First-principles data

Cu3Au-type VPt₃ by DFT-r2SCAN (remark: metallic, and in good metals electrons carry most of the heat) => carrier thermal conductivity LσT at room temperature calculated with PBEsol 46 W/m-K, B/G ratio 2.16, longitudinal sound velocity 4.78 km s⁻¹, transverse speed of sound 2.56 km s⁻¹, average speed of sound 2.85 km s⁻¹, ΘD 346 K, minimum lattice thermal conductivity 0.91 W/m-K
Pd₃Si [C2/m] by DFT-r2SCAN (remark: metallic, and in good metals electrons carry most of the heat) => carrier thermal conductivity LσT at room temperature calculated with PBEsol 31 W/m-K, B/G ratio 3.23, longitudinal sound velocity 4.81 km s⁻¹, transverse speed of sound 2.25 km s⁻¹, average speed of sound 2.54 km s⁻¹, ΘD 310 K, minimum lattice thermal conductivity 0.87 W/m-K
Ti₂Ni [I4/mmm] by DFT-r2SCAN (remark: metallic, and in good metals electrons carry most of the heat) => electron thermal conductivity ke at room temperature (WF law) 37 W/m-K, B/G ratio 2.33, longitudinal sound velocity 6.35 km s⁻¹, transverse speed of sound 3.32 km s⁻¹, average speed of sound 3.71 km s⁻¹, ΘD 454 K, minimum lattice thermal conductivity 1.2 W/m-K
SrCu₂Ge₂ [I4/mmm] by DFT-r2SCAN (remark: metallic, and in good metals electrons carry most of the heat) => electron thermal conductivity ke at room temperature (WF law) 66 W/m-K, B/G ratio 1.68, longitudinal sound velocity 4.72 km s⁻¹, transverse speed of sound 2.72 km s⁻¹, average speed of sound 3.02 km s⁻¹, ΘD 340 K, minimum lattice thermal conductivity 0.81 W/m-K
NiGe [P4/nmm] by DFT-r2SCAN (remark: metallic, and in good metals electrons carry most of the heat) => electron thermal conductivity ke at room temperature (WF law) 70 W/m-K, B/G ratio 2.90, longitudinal sound velocity 5.10 km s⁻¹, transverse speed of sound 2.48 km s⁻¹, average speed of sound 2.78 km s⁻¹, ΘD 353 K, minimum lattice thermal conductivity 1.0 W/m-K
YNiSi [Pnma] by DFT-r2SCAN (remark: metallic, and in good metals electrons carry most of the heat) => electron thermal conductivity ke at room temperature (WF law) 17 W/m-K, B/G ratio 1.76, longitudinal sound velocity 5.97 km s⁻¹, transverse speed of sound 3.40 km s⁻¹, average speed of sound 3.77 km s⁻¹, ΘD 437 K, minimum lattice thermal conductivity 1.1 W/m-K
MgPtCu₂ [P4/mmm] by DFT-r2SCAN (remark: metallic, and in good metals electrons carry most of the heat) => electron thermal conductivity ke at room temperature (WF law) 180 W/m-K, B/G ratio 2.14, longitudinal sound velocity 4.74 km s⁻¹, transverse speed of sound 2.54 km s⁻¹, average speed of sound 2.84 km s⁻¹, ΘD 355 K, minimum lattice thermal conductivity 0.96 W/m-K
BaSrPdAl [R3m] by r2SCAN+rVV10 (remark: metallic, and in good metals electrons carry most of the heat) => r²SCAN Wiedemann-Franz electronic thermal conductivity κel at room temperature 10 W/m-K, B/G ratio 3.42, longitudinal sound velocity 2.55 km s⁻¹, transverse speed of sound 1.17 km s⁻¹, average speed of sound 1.32 km s⁻¹, ΘD 119 K, minimum lattice thermal conductivity 0.25 W/m-K
ThPtIn [P6̄2m] by DFT-r2SCAN (remark: metallic, and in good metals electrons carry most of the heat) => PBEsol+SOC carrier thermal conductivity LσT at room temperature 15 W/m-K, B/G ratio 2.58, longitudinal sound velocity 3.81 km s⁻¹, transverse speed of sound 1.93 km s⁻¹, average speed of sound 2.16 km s⁻¹, ΘD 225 K, minimum lattice thermal conductivity 0.52 W/m-K
ErFe₄B [P6/mmm] by DFT-r2SCAN (remark: metallic, and in good metals electrons carry most of the heat) => carrier thermal conductivity LσT at room temperature calculated with PBEsol 24 W/m-K, B/G ratio 1.71, longitudinal sound velocity 5.69 km s⁻¹, transverse speed of sound 3.26 km s⁻¹, average speed of sound 3.63 km s⁻¹, ΘD 460 K, minimum lattice thermal conductivity 1.2 W/m-K
ScRhAu₂ [P4/mmm] by DFT-r2SCAN (remark: metallic, and in good metals electrons carry most of the heat) => electron thermal conductivity ke at room temperature (WF law) 46 W/m-K, B/G ratio 2.66, longitudinal sound velocity 4.28 km s⁻¹, transverse speed of sound 2.14 km s⁻¹, average speed of sound 2.40 km s⁻¹, ΘD 281 K, minimum lattice thermal conductivity 0.73 W/m-K
Sc₄NbRu₅ [P4/mmm] by DFT-r2SCAN (remark: metallic, and in good metals electrons carry most of the heat) => electron thermal conductivity ke at room temperature (WF law) 110 W/m-K, B/G ratio 2.26, longitudinal sound velocity 5.81 km s⁻¹, transverse speed of sound 3.06 km s⁻¹, average speed of sound 3.42 km s⁻¹, ΘD 403 K, minimum lattice thermal conductivity 1.0 W/m-K
Mg₂ZrZn₆ [P6/mmm] by DFT-r2SCAN (remark: metallic, and in good metals electrons carry most of the heat) => carrier thermal conductivity LσT at room temperature calculated with PBEsol 31 W/m-K, B/G ratio 2.04, longitudinal sound velocity 4.72 km s⁻¹, transverse speed of sound 2.57 km s⁻¹, average speed of sound 2.87 km s⁻¹, ΘD 334 K, minimum lattice thermal conductivity 0.84 W/m-K
LaScZn4 [P6/mmm] by DFT-r2SCAN (remark: metallic, and in good metals electrons carry most of the heat) => electron thermal conductivity ke at room temperature (WF law) 15 W/m-K, B/G ratio 1.64, longitudinal sound velocity 4.69 km s⁻¹, transverse speed of sound 2.72 km s⁻¹, average speed of sound 3.02 km s⁻¹, ΘD 331 K, minimum lattice thermal conductivity 0.76 W/m-K
Ir2TiAl [I4/mmm] by DFT-r2SCAN (remark: metallic, and in good metals electrons carry most of the heat) => electron thermal conductivity ke at room temperature (WF law) 24 W/m-K, B/G ratio 1.90, longitudinal sound velocity 5.65 km s⁻¹, transverse speed of sound 3.14 km s⁻¹, average speed of sound 3.50 km s⁻¹, ΘD 430 K, minimum lattice thermal conductivity 1.1 W/m-K
Na₃AuIn₂ [Fd3̄m] by DFT-r2SCAN (remark: metallic, and in good metals electrons carry most of the heat) => electron thermal conductivity ke at room temperature (WF law) 9.7 W/m-K, B/G ratio 2.04, longitudinal sound velocity 3.03 km s⁻¹, transverse speed of sound 1.65 km s⁻¹, average speed of sound 1.84 km s⁻¹, ΘD 186 K, minimum lattice thermal conductivity 0.40 W/m-K
ordered InTe₀.₅Se₀.₅ [P4mm] by r2SCAN+rVV10 (remark: metallic, and in good metals electrons carry most of the heat) => carrier thermal conductivity LσT at room temperature calculated with PBEsol 22 W/m-K, B/G ratio 2.88, longitudinal sound velocity 3.07 km s⁻¹, transverse speed of sound 1.50 km s⁻¹, average speed of sound 1.68 km s⁻¹, ΘD 166 K, minimum lattice thermal conductivity 0.37 W/m-K
ScMo₂ [Fd3̄m] by DFT-r2SCAN (remark: metallic, and in good metals electrons carry most of the heat) => electron thermal conductivity ke at room temperature (WF law) 32 W/m-K, B/G ratio 3.16, longitudinal sound velocity 5.74 km s⁻¹, transverse speed of sound 2.71 km s⁻¹, average speed of sound 3.05 km s⁻¹, ΘD 346 K, minimum lattice thermal conductivity 0.90 W/m-K
LiNi₂P₂ [I4/mmm] by DFT-r2SCAN (remark: metallic, and in good metals electrons carry most of the heat) => electron thermal conductivity ke at room temperature (WF law) 35 W/m-K, B/G ratio 2.73, longitudinal sound velocity 6.35 km s⁻¹, transverse speed of sound 3.15 km s⁻¹, average speed of sound 3.53 km s⁻¹, ΘD 451 K, minimum lattice thermal conductivity 1.3 W/m-K
ordered W₀.₇₅Mo₀.₂₅ [P2/m] by DFT-r2SCAN (remark: metallic, and in good metals electrons carry most of the heat) => electron thermal conductivity ke at room temperature (WF law) 140 W/m-K, B/G ratio 2.03, longitudinal sound velocity 5.50 km s⁻¹, transverse speed of sound 3.00 km s⁻¹, average speed of sound 3.34 km s⁻¹, ΘD 396 K, minimum lattice thermal conductivity 1.0 W/m-K
TaNb₆Pd [I4/mmm] by DFT-r2SCAN (remark: metallic, and in good metals electrons carry most of the heat) => electron thermal conductivity ke at room temperature (WF law) 28 W/m-K, B/G ratio 3.22, longitudinal sound velocity 5.14 km s⁻¹, transverse speed of sound 2.41 km s⁻¹, average speed of sound 2.71 km s⁻¹, ΘD 310 K, minimum lattice thermal conductivity 0.82 W/m-K
Sr₂IrGe [Amm2] by DFT-r2SCAN (remark: metallic, and in good metals electrons carry most of the heat) => electron thermal conductivity ke at room temperature (WF law) 22 W/m-K, B/G ratio 2.18, longitudinal sound velocity 3.42 km s⁻¹, transverse speed of sound 1.82 km s⁻¹, average speed of sound 2.04 km s⁻¹, ΘD 200 K, minimum lattice thermal conductivity 0.43 W/m-K
CaZnGa3 [I-4m2] by DFT-r2SCAN (remark: metallic, and in good metals electrons carry most of the heat) => electron thermal conductivity ke at room temperature (WF law) 55 W/m-K, B/G ratio 1.45, longitudinal sound velocity 4.78 km s⁻¹, transverse speed of sound 2.87 km s⁻¹, average speed of sound 3.17 km s⁻¹, ΘD 354 K, minimum lattice thermal conductivity 0.82 W/m-K
antiperovskite SrPt₃P by DFT-r2SCAN (remark: metallic, and in good metals electrons carry most of the heat) => electron thermal conductivity ke at room temperature (WF law) 4.1 W/m-K, B/G ratio 2.44, longitudinal sound velocity 4.16 km s⁻¹, transverse speed of sound 2.14 km s⁻¹, average speed of sound 2.40 km s⁻¹, ΘD 270 K, minimum lattice thermal conductivity 0.67 W/m-K [measured: Debye temperature 190 K (tetragonal distorted antiperovskite (antipolar), ceramic, calorimetric, specific heat in 9 T field)]
Zr2Fe3Si [P63/mmc] by DFT-r2SCAN (remark: metallic, and in good metals electrons carry most of the heat) => carrier thermal conductivity LσT at room temperature calculated with PBEsol 21 W/m-K, B/G ratio 1.46, longitudinal sound velocity 6.24 km s⁻¹, transverse speed of sound 3.74 km s⁻¹, average speed of sound 4.13 km s⁻¹, ΘD 503 K, minimum lattice thermal conductivity 1.3 W/m-K
YV₆Ge₆ [P6/mmm] by DFT-r2SCAN (remark: metallic, and in good metals electrons carry most of the heat) => electron thermal conductivity ke at room temperature (WF law) 21 W/m-K, B/G ratio 1.41, longitudinal sound velocity 6.62 km s⁻¹, transverse speed of sound 4.00 km s⁻¹, average speed of sound 4.42 km s⁻¹, ΘD 529 K, minimum lattice thermal conductivity 1.3 W/m-K
ThRu₃C [Pm3̄m] by DFT-r2SCAN (remark: metallic, and in good metals electrons carry most of the heat) => electron thermal conductivity ke at room temperature (WF law) 64 W/m-K, B/G ratio 2.12, longitudinal sound velocity 5.61 km s⁻¹, transverse speed of sound 3.02 km s⁻¹, average speed of sound 3.37 km s⁻¹, ΘD 408 K, minimum lattice thermal conductivity 1.1 W/m-K
Sr2ZnGa3 [Cm] by DFT-r2SCAN (remark: metallic, and in good metals electrons carry most of the heat) => carrier thermal conductivity LσT at room temperature calculated with PBEsol 20 W/m-K, B/G ratio 1.34, longitudinal sound velocity 4.17 km s⁻¹, transverse speed of sound 2.55 km s⁻¹, average speed of sound 2.82 km s⁻¹, ΘD 293 K, minimum lattice thermal conductivity 0.63 W/m-K
Ti₃WC₄ [R3̄m] by DFT-r2SCAN (remark: metallic, and in good metals electrons carry most of the heat) => electron thermal conductivity ke at room temperature (WF law) 20 W/m-K, B/G ratio 1.35, longitudinal sound velocity 8.71 km s⁻¹, transverse speed of sound 5.31 km s⁻¹, average speed of sound 5.87 km s⁻¹, ΘD 806 K, minimum lattice thermal conductivity 2.3 W/m-K
Co2MnGe [Fm-3m] by DFT-r2SCAN (remark: metallic, and in good metals electrons carry most of the heat) => carrier thermal conductivity LσT at room temperature calculated with PBEsol 67 W/m-K, B/G ratio 1.97, longitudinal sound velocity 6.34 km s⁻¹, transverse speed of sound 3.49 km s⁻¹, average speed of sound 3.89 km s⁻¹, ΘD 513 K, minimum lattice thermal conductivity 1.5 W/m-K
RhGa₅ [I4/mcm] by DFT-r2SCAN (remark: metallic, and in good metals electrons carry most of the heat) => electron thermal conductivity ke at room temperature (WF law) 11 W/m-K, B/G ratio 3.00, longitudinal sound velocity 4.32 km s⁻¹, transverse speed of sound 2.08 km s⁻¹, average speed of sound 2.33 km s⁻¹, ΘD 272 K, minimum lattice thermal conductivity 0.72 W/m-K
MgNb₃Ru₄ [I4/mmm] by DFT-r2SCAN (remark: metallic, and in good metals electrons carry most of the heat) => electron thermal conductivity ke at room temperature (WF law) 15 W/m-K, B/G ratio 2.29, longitudinal sound velocity 6.15 km s⁻¹, transverse speed of sound 3.23 km s⁻¹, average speed of sound 3.61 km s⁻¹, ΘD 432 K, minimum lattice thermal conductivity 1.1 W/m-K